Computed values

- GeSiO₄ in P2₁, neutral vacant O site (site 1 of 4), calculated in a cell of 24 atoms: DFT-PBEsol mean radial shift ⟨Δr⟩ of the defect's first neighbours (negative if inward) -0.311 Å, max. displacement of host atoms 0.813 Å
- HfZrO₄ (hafnium zirconate) in Pc, (010) slab, 5.0 Å thick layer: DFT (LDA) ionization potential 7.39 eV
- A-site-ordered perovskite SrCu₃Sn₄O₁₂, Ag atom occupying a Cu lattice site, 1/6 substitution: DFT-PBE (remark: doubtful) total magnetic moment per cell 4 μB
- InTe (indium(II) telluride) in P6₃/mmc: MACE-MPA-0 (machine-learned potential) formation enthalpy -0.29 eV per atom [lab value: InTe (I4/mcm): formation enthalpy = -0.373 eV/atom (298 K)]
- ZrCuSiAs in P4/nmm, (100) surface, 3.6 Å film: DFT (LDA) specific surface energy 1.78 J/m²
- PNbS₄(100) surface in I4̄, 14.1 Å thick layer: DFT-PBEsol (remark: doubtful: the cells may differ in a second way, such as a distortion that only some of them made, so their differences needn't come from the stated change) electron work function 5.61 eV
- CuTe2Br in P21/c, (010) surface, 7.2 Å film: BLYP+D3(BJ) computed smallest valence-to-conduction band gap at the same k-point 0.187 eV [lab value: bulk CuTe2Br (P21/c): optical gap = 1.2 eV (single crystal, 298 K, spectral reflectance)]
- KO₃Cl phase II in R3m, Sr atom occupying a K lattice site, 1/7 substitution: DFT-r2SCAN (remark: doubtful: it includes the strain energy of another functional's geometry) substitution energy E_sub 0.60 eV
- Ga₄Al₂PAs₅ in P3m1: GLLB-SC computed largest gap near E_F 1.514 eV, computed gap between the highest occupied and lowest unoccupied levels 1.514 eV
- Mo2WS3Se3, sheet: DFT-PBEsol (remark: doubtful) electron affinity (EA) 4.34 eV
- Hf3ZrN4 in Imm2, (100) surface, 6.3 Å film: SevenNet-0 (machine-learned potential) specific surface energy 2.07 J/m²
- Pb₂HfTiO₆ in P4mm, neutral vacant O site (next to 1 Hf), calculated in a cell of 30 atoms: DFT-PBE max. displacement of host atoms 0.552 Å
- Hf₄S₇Se in P3m1, P atom occupying a S lattice site (site 2 of 3), 1/21 substitution: r²SCAN+rVV10 (remark: doubtful: it includes the strain energy of another functional's geometry) substitution energy E_sub 3.05 eV
- Hf₃NbN₄ in Pm3̄m: DFT-PBE unit-cell parameter a 4.515 Å
- ZrO₂ (zirconium(IV) oxide) in Pbcn, neutral Zr interstitial, calculated in a cell of 24 atoms: r²SCAN+rVV10 total magnetic moment per cell 2 μB, maximum spin magnetic moment on a single atom 0.653 μB
- Cd2Zn3S3Se2 in R3m, (11-20) surface, 3.9 Å film: DFT (LDA) specific surface energy 0.40 J/m²
- RuNiSi₄(101) surface in P4/mmm, 12.7 Å thick layer: DFT-r2SCAN (remark: doubtful: the cells may differ in a second way, such as a distortion that only some of them made, so their differences needn't come from the stated change) D(E) averaged from about 0.2 eV below to about 0.2 eV above E_F 0.279 states/eV per atom
- Cu₂Al₃ in P3̄m1, In atom occupying a Cu lattice site, 1/12 substitution: DFT-r2SCAN D(E) averaged from about 0.4 eV below to about 0.4 eV above E_F 0.272 states/eV per atom
- corundum-type In2O3 in R-3c, (0001) surface, 7.4 Å film: HSE06@PBE computed smallest valence-to-conduction band gap at the same k-point 2.837 eV [lab value: bulk In2O3 (cubic bixbyite, Ia-3): band gap = 2.7 eV (single crystal, photoemission)]
- LiMg₂(101̄0) surface in R32, 6.3 Å thick layer: DFT-PBE electron work function 3.32 eV
- α-tin(II) oxide, neutral interstitial H atom, 32-atom supercell at -0.75% (001) epitaxial strain: rVV10 D(E) averaged from about 0.4 eV below to about 0.4 eV above E_F 0.075 states/eV per atom
- NbMoCo₄ in F4̄3m: DFT-r2SCAN (remark: doubtful: it includes the strain energy of another functional's geometry) formation energy referenced to the Fd3̄m phases of NbCo₂ and MoCo₂ -61.90 meV per atom
- WMoTe₄ in P6̄m2, neutral vacant Te site (next to 3 W), 24-atom cell, chemical potentials of the pure elements: PET-MAD-S 1.6 (machine-learned potential) (remark: doubtful: it includes the strain energy of another functional's geometry) defect formation energy 2.71 eV
- Cd₃Be₃S₅Se in P3m1: DFT-r2SCAN computed largest gap near E_F 2.133 eV, computed gap between the highest occupied and lowest unoccupied levels 2.133 eV
- rock-salt indium(II) selenide(110) surface, 10.5 Å thick layer: DFT-r2SCAN (remark: doubtful: it includes the strain energy of another functional's geometry) specific surface energy 0.27 J/m²
- Al₂O₃ (aluminum(III) oxide) in R3̄, (112̄0) slab, 7.2 Å thick layer: DFT-PBEsol ionization potential 7.29 eV
- Ta2O5 in Cmmm: PBE0@PBE computed largest gap near E_F 4.628 eV, computed gap between the highest occupied and lowest unoccupied levels 4.628 eV [lab value: Ta2O5 (phase not stated): band gap = 4.0 eV (n-type)]
- corundum-type dititanium trioxide(0001) surface in R3̄c, 4.7 Å thick layer: DFT (LDA) electron work function 3.78 eV [lab value: Ti2O3 (R-3c): work function = 3.9 eV (single crystal, (10-12) face, UHV cleaved)]
- cubic zinc monosulfide(110) surface, 7.6 Å thick layer: DFT-PBE ionization potential 6.04 eV [lab value: ionisation energy = 7.5 eV ((110) face, photoemission)]
- SrSnO₂(010) surface in P2₁/m, 6.6 Å thick layer: DFT-PBEsol specific surface energy 0.55 J/m²
- GeSc₂Se₂Te₂(010) surface in Imm2, 8.5 Å thick layer: DFT-PBEsol mean nearest-neighbor separation 2.659 Å, z_max − z_min of the slab's atomic positions 6.253 Å, shortest interatomic distance d_min 2.580 Å
- BaPbN₂C₂S₂Cl₂ in Pm: DFT (LDA) average electron effective mass 0.80 m0